First-principles data

Formula & Symmetry & Case & Theory & Remark & Result & observed \\
\hline
Mg$_7$Bi$_2$ & P$\bar{3}$1m, #162 & - & r²SCAN & - & D$_{calc}$ 4.404 g/cc; mean nearest-neighbour distance 3.139 Å; cell length a 5.828 Å; lattice constant c 7.537 Å; mean bond length between the Mg site and its 12 nearest neighbours 3.266 Å & - \\
Ge$_6$SnSi$_3$C$_6$ & Pm, #6 & under biaxial strain of -1% in the (001) plane & TASK & - & computed direct gap E$_g$,dir 0.706 eV & - \\
HfTa2SiC4 & P3m1 & - & AM05 & doubtful: it includes the strain energy of another functional's geometry & E$_{form}$ 0.0 eV atom⁻¹ & - \\
TiNb$_3$C$_4$ & Pmm2, #25 & cell parameters taken from TiNb$_3$B$_4$ & vdW-DF3-opt1 & - & near-Fermi-level density of states (DOS, window half-width ≈ 0.2 eV) 0.464 states/eV per atom & - \\
Nb12InAl3 & Pmmm & - & r²SCAN & - & longest Nb bond length in the first coordination shell 3.263 Å & - \\
ZrGe$_2$ (zirconium digermanide) & P6$_2$22, #180 & - & rev-vdW-DF2 & - & near-Fermi-level density of states (DOS, window half-width ≈ 0.2 eV) 0.432 states/eV per atom & - \\
SrSnO$_3$ (strontium stannate) & Imma, #74 & - & r²SCAN & - & atomic volume 13 Å³/atom & SrSnO3 (Pnma): volume = 13.13 Å³/atom (diffraction) \\
wolframite-type MgWO4 & P2/c & +1.5% uniaxial strain along [100] & GGA-PBEsol & - & average electron effective mass 2.31 m_0 & - \\
zincblende gallium nitride & F$\bar{4}$3m, #216 & +1.6% [110] uniaxial strain, lateral dimensions fixed & HSE & - & mean nearest-neighbour distance 1.953 Å; shortest center-to-vertex distance in the N coordination polyhedron 1.953 Å; longest N bond length in the first coordination shell 1.963 Å & - \\
SnTeS$_4$ & P$\bar{1}$, #2 & P$\bar{1}$ ordered phase, 58% dissimilar pairs & rev-vdW-DF2 & - & atomic volume 24 Å³/atom & - \\
Sc$_2$Ge$_2$O$_7$ (scandium pyrogermanate) & P4$_3$2$_1$2, #96 & - & GGA-PBEsol & - & lowest q = 0 optical phonon frequency ν$_{opt}$ (minus sign if imaginary) 85.81 cm⁻¹; mean clamped-ion dielectric constant 4.250; polarization-averaged long-wavelength refractive index 2.062; double refraction (n$_e$ − n$_o$) -0.019 & Sc2Ge2O7 (C2/m): refractive index = 1.847 \\
NiGeO3 & Cmcm & - & CHGNet 0.3.0 (machine-learned potential) & - & atomic volume 10 Å³/atom & - \\
GeBr$_3$ & R$\bar{3}$, #148 & - & r2SCANh & - & computed direct gap E$_g$,dir 3.875 eV & - \\
Ni$_2$AgCu$_5$ & C2/m, #12 & under biaxial strain of +2% in the (010) plane & GGA-PBEsol & - & computed band-gap energy 0.0 eV & - \\
LaFe$_3$Ge$_2$ & P6$_3$/mmc, #194 & FM ordering & r²SCAN & - & cell length a 4.062 Å; lattice constant c 14.48 Å; D$_{calc}$ 7.249 g/cc; mean nearest-neighbour distance 2.560 Å & - \\
ThZrTiO6 & Cm & +0.8% uniaxial strain along [100] & HSE06+BSE & doubtful & lowest direct exciton binding energy 0.902 eV; energy of the first bright exciton 4.228 eV; index of refraction n at a wavelength of 589 nm accounting for electron-hole attraction 2.216 & - \\
Ni$_2$PtAl$_3$ & Cmmm, #65 & - & MACE-MPA-0 (machine-learned potential) & - & E$_{form}$ -0.7 eV atom⁻¹ & - \\
SnPtS$_4$ & P$\bar{3}$m1, #164 & - & B3PW91 & - & computed direct gap E$_g$,dir 2.435 eV & - \\
KAu2P & I-42d & +1.5% biaxial strain in the (001) plane & GGA-PBEsol & - & atomic volume 30 Å³/atom & - \\
Na3Mn2BiO6 & C2/m & at 5 GPa & HSE & - & computed direct gap E$_g$,dir 2.422 eV; maximum spin magnetic moment on a single atom 3.727 μ_B & - \\
Sb$_4$N$_6$Se & Pnnm, #58 & - & LDA & doubtful: it includes the strain energy of another functional's geometry & E$_{form}$ 0.8 eV atom⁻¹ & - \\
V$_3$MoN$_2$ & P3m1, #156 & - & MS1 & - & atomic volume 11 Å³/atom & - \\
UNi$_4$Al & F$\bar{4}$3m, #216 & under biaxial strain of +3% in the (001) plane & GGA-PBEsol & without LO-TO splitting & maximum zone-center phonon frequency (no LO-TO splitting) 366 cm⁻¹ & - \\
Ag2Zn3Al3 & R32 & - & OFR2 & - & atomic volume 16 Å³/atom & - \\
GdAgS$_2$ & R$\bar{3}$m, #166 & - & GGA-PBEsol & - & E$_{form}$ -1.3 eV atom⁻¹ & - \\
AuCl3 & P21/c & +1% biaxial strain in the (001) plane, other dimensions held & r2SCAN+D3(BJ) & - & energy relative to the unstrained structure 0.078 meV atom⁻¹; mean in-plane stress σ$_∥$ (positive = tensile) 0.271 GPa & - \\
Zn$_4$SeTe$_2$S & Cm, #8 & +1.6% [001] uniaxial strain, lateral dimensions fixed & SG4 & - & directionally averaged hole effective mass (harmonic mean) 0.250 m_0; energy relative to the unstrained structure 1.525 meV atom⁻¹; uniaxial tensile stress (negative in compression) 1.432 GPa & - \\
Ag$_2$Cu$_4$Ir & Imm2, #44 & - & r²SCAN & - & D$_{calc}$ 11.51 g/cc; mean nearest-neighbour distance 2.571 Å; cell length a 2.654 Å; b-axis length 3.742 Å; lattice constant c 19.24 Å; mean bond length between the Ir site and its 12 nearest neighbours 2.714 Å & - \\
Zr$_6$CrAs$_2$ & P$\bar{6}$2m, #189 & 15 GPa & MS-PBEl & - & atomic volume 18 Å³/atom & - \\
MgSc$_2$Ir & P4/mmm, #123 & under biaxial strain of +1% in the (110) plane & HSE12s & - & near-Fermi-level density of states (DOS, window half-width ≈ 0.2 eV) 0.341 states/eV per atom; mean Fermi speed 6.873 10⁵ m/s & - \\
Zr$_3$GaC & Cmcm, #63 & - & GGA-PBEsol & - & atomic volume 17 Å³/atom & - \\
Mo2RuCo & P4/mmm & - & MACE-MPA-0 (machine-learned potential) & - & E$_{form}$ 0.1 eV atom⁻¹ & - \\